Calculated properties

chalcopyrite BCuSe2, +1.5% uniaxial strain along [110] by RS-DDH → calculated minimum direct band gap 2.220 eV
AgAlS2 (silver aluminum sulfide) (space group P3m1) by HSE12 → calculated minimum direct band gap 3.302 eV; vs experimental value: AgAlS2 (I-42d): band gap = 3.13 eV (single crystal, room-temperature gap)